Calculated properties

At the HISS+SOC level, fluorite-type PtSn2 [Fm-3m] shows a calculated band gap of 0.00 eV.

At the HISS level, ordered In$_{0.5}$Ga$_{0.5}$Se [R-3m, rhombohedral] shows a calculated band gap of 0.00 eV.

At the rMS-RPBEl level, AuAg$_{8}$ [I4/mmm, tetragonal] shows a calculated band gap of 0.00 eV.

According to HISS, HfZrPtS$_{6}$ [Cm, monoclinic] has a calculated band gap of 2.26 eV.

At the HSE06+D3(BJ) level, CH$_{3}$Cl$_{3}$Sn [Pnma, orthorhombic] (shear strain of +2.4% between the [001] and [010] directions) shows a calculated band gap of 5.12 eV.

According to r²SCAN, Y$_{2}$Zr$_{2}$Se$_{7}$ [C2/m, monoclinic] has a calculated band gap of 1.43 eV.

At the HLE16 level, Cs₂InBiI₆ [Fm3̄m] shows a calculated band gap of 1.20 eV.

At the HSE06 level, Ti$_{2}$CdI$_{4}$ [C2/m, monoclinic] shows a calculated band gap of 0.32 eV.

According to HISS, ordered Ta$_{0.5}$Nb$_{0.5}$Co$_{2}$ [P-3m1, trigonal] has a calculated band gap of 0.00 eV.

At the r²SCAN level, USi$_{3}$ [Pm-3m, cubic] (+0.5% biaxial strain parallel to (001)) shows a calculated band gap of 0.00 eV. When unstrained USi3 (Pm-3m) is measured, the band gap is 0 eV (a metal, no gap).

At the r²SCAN+D3(BJ) level, Hf$_{6}$SnBi$_{2}$ [P-62m, hexagonal] (uniaxial strain ∥ [0001]: -1.5%) shows a calculated band gap of 0.00 eV.

According to r²SCAN, Sr$_{2}$IrInO$_{6}$ [C2/m, monoclinic] (+1.5% biaxial strain parallel to (001)) has a calculated band gap of 0.00 eV.

According to r²SCAN-L, Ga$_{3}$Al$_{4}$P$_{6}$As [R3m, rhombohedral] (+1.2% biaxial strain parallel to (0001)) has a calculated band gap of 1.50 eV.

At the HSE12s level, Li$_{10}$SiP$_{2}$S$_{12}$ [P4$_{2}$mc, tetragonal] shows a calculated band gap of 3.55 eV.

At the HSE06 level, RbCaVI2Cl4 [C2] (spins ferromagnetic) shows a calculated band gap of 2.57 eV.

According to r²SCAN, Sn$_{2}$FeTe$_{2}$F$_{2}$ [P-4m2, tetragonal] (remark: doubtful: the gap is so narrow that the bands may be crossed or inverted) has a calculated band gap of 0.11 eV.